Calculated properties

| formula | space group | system | functional | remark | result | measured |
|---|---|---|---|---|---|---|
| W₃Te₄ | P6₃/m | - | LDA | - | theoretical band gap 0.00 eV | - |
| Co₄Ga₃Pb | P4/mmm | using the Co₄Ga₃Ge cell parameters | PBEsol | - | density of states within about 0.2 eV of the Fermi level 0.625 states/eV per atom; spin polarisation near the Fermi level 4.47 %; largest spin moment on one atom 0.442 μB; magnetocrystalline anisotropy (positive for an easy axis) -0.019 meV/atom; magnetocrystalline anisotropy per volume (positive for an easy axis) -0.257 MJ/m³; orbital moment of the most magnetic element 0.020 μB | - |
| Rb₂CuTlF₆ | Fm3̄m | - | PBEsol | - | density of states within about 0.2 eV of the Fermi level 0.272 states/eV per atom; spin polarisation near the Fermi level -71.00 %; largest spin moment on one atom 0.283 μB | - |
| CaPb3 | Pm-3m | - | r2SCAN | - | formation energy -0.40 eV/atom | - |
| Ti2Mn2Ir2GaAl | P-4m2 | - | LDA | - | density of states within about 0.2 eV of the Fermi level 0.836 states/eV per atom; spin polarisation near the Fermi level -80.94 %; shear modulus (Hill average) 110.8 GPa; Young's modulus (Hill average) 287.9 GPa; elastic constant C11 398.8 GPa; elastic constant C12 136.3 GPa | - |
| ordered Ta₀.₅Nb₁.₅PdSi₂ | Cm | - | PET-OMat-S (machine-learned potential) | - | bulk modulus 191 GPa | - |
| hexagonal La2O3 | P-3m1 | +3.6% shear strain between [0001] and [1-100] | HSE06 | - | mean electron effective mass 1.00 m_e | - |
| Au₂HgSiS₂Se₂ | Fmm2 | - | LDA | - | volume 22.5 Å³/atom | - |
| Ti10ON | P-1 | - | LDA | - | theoretical band gap 0.00 eV | - |
| Ti₂CrIr₂NiAl₂ | P4̄m2 | - | PBEsol | - | elastic constant C44 128.1 GPa; Poisson's ratio (Hill average) 0.312; longitudinal speed of sound in a polycrystal 5.750 km/s; transverse speed of sound in a polycrystal 3.006 km/s; elastic Debye temperature 421.2 K | - |
| Ta3NbC5 | Cm | - | r2SCAN | - | mean distance from the C site to its first shell of neighbours 2.207 Å | - |
| AuCu | Pm3̄m | biaxial ε_∥ = +2.4%, (001) plane | EAM (force field) | - | volume 14.4 Å³/atom | unstrained AuCu (P4/mmm): volume 14.39 Å³/atom (diffraction) |
| Zr₆RuSe | P1̄ | - | r2SCAN | - | volume 21.9 Å³/atom | - |
| Fe₃Al₂Ge | P3̄m1 | using the Fe₃Al₂Si cell parameters | r2SCAN-L | - | net magnetic moment 0.16 μB/atom | - |
| NbW₂Al₅ | P4/mmm | - | r2SCAN | - | density of states within about 0.2 eV of the Fermi level 0.652 states/eV per atom | - |
| Rb₂KAs | P6₃/mmc | - | LDA | - | density of states within about 0.2 eV of the Fermi level 0.742 states/eV per atom | - |
| C₁₄H₁₆N₂Te₆ | P1̄ | pressure: 4 GPa | TM | - | theoretical band gap 0.28 eV | - |
| ordered Al₀.₅Ga₀.₅Te | Cm | biaxial ε_∥ = -3%, (001) plane | rVV10 | - | hole mass (harmonic mean over directions) 0.249 m_e; energy relative to the unstrained cell 14.61 meV/atom; mean in-plane stress, positive in tension -2.575 GPa | - |
| BaLuCuS₂Te | Cmcm | - | HSE06 | - | theoretical smallest direct gap 1.319 eV | - |
| Ni₃Au₂CuSn₂ | Pm | +1.2% uniaxial deformation along [100] | r2SCAN | - | density of states within about 0.2 eV of the Fermi level 0.529 states/eV per atom; energy relative to the unstrained cell 0.560 meV/atom; uniaxial stress, positive in tension 0.922 GPa | - |
| TiPtS₂Se₂ | P3̄m1 | biaxial ε_∥ = -0.75%, (112̄0) plane | BEEF-vdW | - | energy relative to the unstrained cell 0.528 meV/atom; mean in-plane stress, positive in tension -0.403 GPa | - |
| ordered In₀.₅Ga₀.₅Sb₀.₇₅As₀.₂₅ | R3m | - | r2SCAN | - | density 5.506 g/cm³; mean distance to the nearest neighbour 2.665 Å; lattice constant a 4.413 Å; lattice constant c 43.42 Å; mean distance from the Sb site to its 4 nearest neighbours 2.734 Å | - |
| Sc2LiGa2 | P4/mbm | - | SCAN | doubtful: it includes the strain energy of another functional's geometry | formation energy -0.52 eV/atom | - |
| MgCdSn4O6 | Pm | - | r2SCAN | - | volume 17.9 Å³/atom | - |